{"compound": "H4InTi7", "space_group": "P4/mmm, tetragonal", "method": "r2SCAN meta-GGA", "logarithmic average phonon frequency ω_log in r2SCAN [meV]": 16.8, "defect-free London length λ_L with the r2SCAN functional [nm]": 89, "intrinsic coherence length ξ_0 from r²SCAN [nm]": 540, "r2SCAN product λ⟨ω²⟩ of EPC constant and mean square phonon frequency [meV²]": 349}
{"compound": "Cs2AgSb", "space_group": "Cmcm", "method": "r²SCAN+rVV10", "formation energy per atom [eV atom⁻¹]": -0.5}
{"compound": "BPt", "space_group": "P-3m1, trigonal", "method": "DFT-LDA", "TDDFT reflectance at 58.4 nm [%]": 24.8, "TDDFT reflectance at 30.4 nm [%]": 2.08, "TDDFT absorption depth at 58.4 nm [nm]": 5.7, "TDDFT absorption depth at 30.4 nm [nm]": 12.8}
{"compound": "La2O7Zr2", "space_group": "Fd-3m, cubic", "method": "r2SCAN meta-GGA", "highest Γ-point phonon frequency without LO–TO splitting [1/cm]": 737, "wavenumber of the most intense Raman band in the 120–400 cm⁻¹ region [1/cm]": 293, "Raman scattering efficiency of the strongest peak in the 120–400 cm⁻¹ range [10⁻⁹ per cm and steradian]": 366.4, "total Raman efficiency S_tot in the 120–400 cm⁻¹ window without LO lines [10⁻⁹ per cm and steradian]": 479.3, "area of the most intense Raman band in the 120–400 cm⁻¹ range as a percentage of the full-spectrum area [%]": 65}
{"compound": "pyrolusite (MnO2)", "method": "r²SCAN+U", "cell volume per atom [Å³/atom]": 9, "measured": "volume = 9.26 Å³/atom (diffraction)"}
{"compound": "Li3O2PS2", "space_group": "P21/c, monoclinic", "system": "gap: G0W0", "method": "G0W0@r²SCAN", "minimum vertical gap from one-shot GW before the excitonic correction [eV]": 6.33}
{"compound": "BCNiY", "space_group": "P4/nmm, tetragonal", "method": "r2SCAN meta-GGA", "magnetic moment per atom [μB/atom]": 0.0}
{"compound": "K2AgPS4", "space_group": "I-4", "system": "gap: HSE06, wavelength: 1064, thickness: 500", "method": "r²SCAN with independent particles and HSE06's gap, at long wavelengths", "static refractive index in the independent-particle approximation": 2.08, "long-wavelength birefringence in the independent-particle approximation": 0.104}
{"compound": "CuLuTe2", "space_group": "Pnma, orthorhombic", "method": "r²SCAN+rVV10", "cell volume per atom [Å³/atom]": 27}
{"compound": "Zr3O", "space_group": "P6322", "method": "r2SCAN meta-GGA", "magnetic moment per atom [μB/atom]": 0.0}
{"compound": "Na2SbSe3Tl", "space_group": "P213, cubic", "method": "r²SCAN+rVV10", "cell volume per atom [Å³/atom]": 27}
{"compound": "B24CMg2", "space_group": "P-4n2, tetragonal", "method": "GW (G0W0@r²SCAN)", "calculated bandgap [eV]": 3.6}